Mo6IrPt in Pm-3, cubic, point defect Pb_Pt, 1 in 4 / DFT-PBE / lattice constant a: 5.022 Å / mean distance from the doped site to its 12 nearest neighbours: 2.870 Å / change in volume per atom: 1.320 %
BaTeO3(001) slab in P2_1/m, monoclinic, 13.5 Å film / HSE06@PBE / calculated smallest direct gap: 3.929 eV [lab value: bulk BaTeO3 (P21/m): smallest direct gap 3.8 eV (powder, diffuse reflectance)]